Calculated properties

Mg4GaPb in Fd-3m
functional: MACE-MPA-0 (machine-learned potential)
volume: 25.0 Å³ per atom

GaBN2 in P-4m2, -1% uniaxial strain along [110]
functional: PET-MAD-S 1.6+D3(BJ) (machine-learned potential)
volume: 8.3 Å³ per atom

delafossite AgAlO2 in R-3m
functional: DFT (LDA)
volume: 10.7 Å³ per atom
observed: AgAlO2 (P63/mmc): volume = 11.09 Å³/atom (diffraction)

intermetallic MnRh5 in Cmmm
functional: MACE-MPA-0 (machine-learned potential)
volume: 14.1 Å³ per atom

copper zinc silicon sulfide in Pmn2_1, uniaxial strain ∥ [001]: +1.5%
functional: DFT-PBEsol
volume: 17.7 Å³ per atom
observed: unstrained Cu2ZnSiS4 (Pmn21): volume = 18.26 Å³/atom (296 K, diffraction)

ordered CsAl0.5In0.5C2O6 in P-1
functional: DFT-HSE06
volume: 14.3 Å³ per atom

cadmium bismuth sulfide (CdBi2S4) in R-3m, uniaxial strain ∥ [1-100]: +1.5%
functional: r2SCAN+rVV10
volume: 24.5 Å³ per atom

RbYIn2I6 in R3
functional: DFT-PBEsol
volume: 45.5 Å³ per atom

palladium bismuth telluride (Pd2BiTe) in P-6m2, uniaxial strain ∥ [1-100]: -1.2%
functional: HISS
volume: 21.7 Å³ per atom

Ca2P2SeSr2 in I4/mmm, pressurized to 1 GPa
functional: DFT-r2SCAN
volume: 30.5 Å³ per atom

magnesium cadmium zinc selenide (MgCdZn4Se6) in P3m1
functional: SevenNet-l3i5 (machine-learned potential)
volume: 25.2 Å³ per atom

C5H5NO3S in P2_1/c, pressurized to 2 GPa
functional: r2SCAN+rVV10
volume: 8.7 Å³ per atom
observed: C5H5NO3S (P21/c) at ambient pressure: volume = 10.26 Å³/atom (298 K, diffraction)

ilmenite-type zinc metagermanate in R-3, biaxial ε_∥ = -2.25%, (11-20) plane
functional: DFT-PBEsol
volume: 9.7 Å³ per atom

manganese ditelluride in R-3m
functional: DFT (LDA)
volume: 23.7 Å³ per atom
observed: MnTe2 (Pa-3): volume = 27.89 Å³/atom (diffraction)

In5P2As3 in I-4m2
functional: GFN1-xTB (tight binding)
volume: 27.4 Å³ per atom

intermetallic Fe5Al3 in Im-3m, biaxial ε_∥ = +1%, (001) plane
functional: DFT-r2SCAN
remark: doubtful
volume: 12.2 Å³ per atom

RuRhNiCo in Cmm2
functional: DFT-r2SCAN
remark: doubtful
volume: 12.9 Å³ per atom

Al6SSe5 in P3m1, pressurized to 1.5 GPa
functional: rev-vdW-DF2
volume: 23.4 Å³ per atom

CsGeSb in P6_3mc
functional: TPSS
volume: 37.1 Å³ per atom

C4Cl4S3 in P-1
functional: r2SCAN+D3(BJ)
volume: 20.7 Å³ per atom
observed: volume = 21.18 Å³/atom (180 K, diffraction)

zirconium tantalum tin sulfide (ZrTaSn2S8) in P2/m, biaxial ε_∥ = +1.2%, (100) plane
functional: SCAN+rVV10
volume: 22.9 Å³ per atom

niobium cobalt germanide (Nb3Co4Ge4) in Immm
functional: DFT-r2SCAN
volume: 13.8 Å³ per atom

ordered HgSe0.8Te0.2 in R3m
functional: PET-MAD-S 1.6 (machine-learned potential)
volume: 30.9 Å³ per atom

intermetallic IrPd5 in C2/m
functional: PET-OMat-S (machine-learned potential)
volume: 15.1 Å³ per atom